Computed values

TiTaN2 (P4/mmm), +3% biaxial strain in the (001) plane | PET-OMat-S (machine-learned potential) | energy relative to the unstrained cell: 35.20 meV/atom | mean in-plane stress, positive in tension: 16.98 GPa
GeSi3O8 (P3m1) | HSE06@PBE | calculated band gap: 6.66 eV
ordered Hg0.5Zn0.5Se (P63mc) | r2SCAN | lowest optical phonon at the zone centre (negative if imaginary): 22.08 cm⁻¹
KNaSbNbO6 (F-43m), under biaxial strain of +1.5% in the (110) plane | PBE (remark: doubtful) | mean electron effective mass: 0.34 m_e
Cd3ZnSSe3 (Cm), under biaxial strain of +2% in the (001) plane | PBEsol | hole mass (harmonic mean over directions): 0.219 m_e | energy relative to the unstrained cell: 4.053 meV/atom | mean in-plane stress, positive in tension: 1.343 GPa
ThGa2 (I41/amd) | r2SCAN | volume: 22.2 Å³/atom; vs observed: volume = 21.95 Å³/atom (diffraction)
Zr3Ti4N7 (C2/m), +0.8% uniaxial strain along [001] | PBE | density of states within about 0.4 eV of the Fermi level: 0.401 states/eV per atom
ZrPtS4 (P2/m) | PBE+D3(BJ) | lowest optical phonon at the zone centre (negative if imaginary): -119.7 cm⁻¹
MgZnSSe (P3m1), +1.6% [0001] uniaxial strain, lateral dimensions fixed | PBEsol | lowest optical phonon at the zone centre (negative if imaginary): 40.95 cm⁻¹ | mean electronic relative permittivity: 5.501 | long-wavelength refractive index (mean over directions): 2.345
HgAl2Te4 (I-4) | PBEsol | hole mass (harmonic mean over directions): 0.239 m_e
wurtzite InAs | PBE | bulk modulus: 48 GPa; vs observed: InAs (F-43m): bulk modulus = 58 GPa (300 K)
Hf2ZrV2Se10 (R3m) | PBEsol (remark: doubtful: the average over energy may be far from the value at the Fermi level itself, and can even change the other way) | density of states within about 0.4 eV of the Fermi level: 0.460 states/eV per atom
GaAlPSb (Pmm2), [010], [001] shear strain component = +2.25% | LDA | calculated band gap: 0.17 eV
cubic Laves phase ZrIr2 | SCAN (remark: doubtful: it includes the strain energy of another functional's geometry) | formation energy: -0.87 eV/atom
AuInS2 (C2/m) | PBE | lattice constant a: 6.898 Å | lattice constant b: 3.783 Å | lattice constant c: 7.300 Å | density: 7.426 g/cm³ | mean distance to the nearest neighbour: 2.601 Å | β of the conventional cell: 118.0 °
LiCuS (P63/mmc), under biaxial strain of +1% in the (0001) plane | PBE+D3 | calculated smallest direct gap: 0.856 eV